{"compound": "hexagonal SrCaNI", "space_group": "P6_3mc, No. 186", "method": "HSE", "volume [Å³ per atom]": 24.8}
{"compound": "rhombohedral CaHfS3 (calcium hafnium sulfide)", "space_group": "R-3, No. 148", "method": "r²SCAN", "calculated band gap [eV]": 2.66}
{"compound": "tetragonal ordered In0.5Al0.5P0.25Sb0.75", "space_group": "P-4m2, No. 115", "method": "GGA-PBEsol", "mean electron effective mass [electron masses]": 0.05}
{"compound": "tetragonal Cu8Al", "space_group": "I4/mmm, No. 139", "method": "GFN1-xTB (tight binding)", "shear modulus (Hill average) [GPa]": 10.55, "Young's modulus (Hill average) [GPa]": 29.88, "elastic constant C11 [GPa]": 68.70, "elastic constant C12 [GPa]": 52.66, "elastic constant C13 [GPa]": 54.62, "elastic constant C33 [GPa]": 71.02}
{"compound": "α-quartz GeO2", "space_group": "P3121", "system": "-0.75% uniaxial strain along [1-100]", "method": "GGA-PBEsol", "mean electron effective mass [electron masses]": 0.40}
{"compound": "rhombohedral CsMoBr6", "space_group": "R-3m, No. 166", "method": "MACE-MPA-0 (machine-learned potential)", "volume [Å³ per atom]": 38.1}
{"compound": "tetragonal CoNi3Ge2", "space_group": "P4mm, No. 99", "system": "+1.6% biaxial strain in the (001) plane", "method": "LDA", "density of states within about 0.2 eV of the Fermi level [states/eV per atom]": 0.713}
{"compound": "rhombohedral Sc2O3 (scandia)", "space_group": "R-3c, No. 167", "method": "GGA-PBEsol", "lattice constant a [Å]": 5.322, "lattice constant c [Å]": 14.15, "density [g/cm³]": 3.957, "mean distance to the nearest neighbour [Å]": 2.060, "shortest distance from Sc to another atom [Å]": 2.060, "observed": "Sc2O3 (cubic, Ia-3): density = 3.86 g/cm³ (293 K)"}
{"compound": "rhombohedral MgCu4P2", "space_group": "R-3m, No. 166", "system": "-1% uniaxial strain along [11-20]", "method": "GGA-PBEsol", "volume [Å³ per atom]": 13.4}
{"compound": "Pd6NiIn2", "space_group": "C2/m", "method": "PET-OMat-S (machine-learned potential)", "lowest optical phonon at the zone centre (negative if imaginary) [cm⁻¹]": 52.23}
{"compound": "trigonal ScInAlN3", "space_group": "P3m1, No. 156", "system": "-1.2% uniaxial strain along [0001]", "method": "GGA-PBEsol", "calculated band gap [eV]": 1.02}
{"compound": "hexagonal TiVInC", "space_group": "P6_3mc, No. 186", "method": "HSE03", "density of states within about 0.2 eV of the Fermi level [states/eV per atom]": 0.391}
{"compound": "Li7Nb12S24", "space_group": "P-1", "method": "r²SCAN", "elastic Debye temperature [K]": 397.2}
{"compound": "tetragonal Mn2IrCo3Ga2", "space_group": "P-4m2, No. 115", "method": "mBEEF", "net magnetic moment [μB per atom]": 1.21}
{"compound": "Ti2V2C3", "space_group": "R3m", "system": "-2% biaxial strain in the (0001) plane", "method": "PET-OMat-S (machine-learned potential)", "volume [Å³ per atom]": 10.4}
{"compound": "rhombohedral VTe2 (vanadium ditelluride)", "space_group": "R3m, No. 160", "system": "at 1.5 GPa", "method": "optPBE-vdW", "volume [Å³ per atom]": 25.4, "observed": "VTe2 (C2/m) at ambient pressure: volume = 24.47 Å³/atom (diffraction)"}